First-principles data

crystal; space group; system; theory; remark; net spin moment [Bohr magnetons per atom]; measured
CoNiCu; P3m1, No. 156; -; DFT-PBEsol; -; 0.73; -
CoCuAl; F-43m, No. 216; (110) slab, 3.9 Å thin film; DFT-PBEsol; -; 0.24; -
GdFeO3-type SRO; -; -; HSE03; -; 0.40; saturation moment per atom = 0.28 μB (orthorhombic perovskite)
Co2Ni2HfZrSi4; C222, No. 21; -; DFT-PBE; -; 0.12; -
CoNiO4; P2/m, No. 10; sheet, thickness of 2 layers; DFT-PBEsol; -; 0.16; -
MnCoS2; P-3m1, No. 164; (10-10) slab, 5.7 Å thin film; DFT-PBEsol; -; 0.34; -
FeCoNi; P3m1, No. 156; -; DFT-PBE; -; 1.58; Fe0.3333Co0.3333Ni0.3333 (alloy, Fm-3m): saturation moment per atom = 1.7 μB (5 K, SQUID magnetometry)
FeB-type MnB; Pnma; (001) surface, 8.1 Å film; DFT (r2SCAN); -; 1.13; -
PdNi; R-3m, No. 166; (11-20) slab, 8.0 Å thin film; DFT-PBEsol; -; 0.56; -
VTaMoNbO8; Cmm2, No. 35; -; WC; doubtful; 0.39; -
FeNi2; P2/m, No. 10; -; DFT-PBEsol; -; 1.31; FeNi2 (alloy, Fm-3m): saturation moment per atom = 1.444 μB (2 K, SQUID)
tetragonal diiron arsenide; P4/nmm, No. 129; -; DFT-PBEsol; -; 1.10; -
WVO4; Cmmm, No. 65; (100) slab, 6.6 Å thin film; DFT-PBE; -; 0.22; -
MnNiSe2; R3m, No. 160; -; DFT (LDA); -; 0.82; -
vacancy-ordered double perovskite cesium hexachloromolybdate(IV); Fm-3m, No. 225; -; DFT (r2SCAN); -; 0.22; -
B2 NiMn; Pm-3m, No. 221; -; DFT-PBEsol; -; 2.14; -
Heusler VCo2Sn; -; (110) slab, 4.2 Å thin film; DFT (LDA); -; 0.00; -
Fe2O3; R-3c; (0001) surface, 4.4 Å film; r2SCAN+rVV10; -; 1.20; -
FeCoPtNi; P4mm, No. 99; (110) slab, 3.7 Å thin film; DFT (LDA); doubtful; 1.47; -
alpha-cobalt; P63/mmc, No. 194; (0001) slab, 9.9 Å thin film; DFT-PBEsol; -; 1.64; -
FePtPd; P1, No. 1; -; DFT-PBEsol; -; 1.26; -
HfNbVTiO8; Pmmm, No. 47; -; DFT-PBE; -; 0.15; -
CrAsSe4; P2/m, No. 10; -; rev-vdW-DF2; -; 0.30; -
Fe2PtPd; Pmmm, No. 47; (110) slab, 6.5 Å thin film; DFT-PBEsol; -; 1.72; -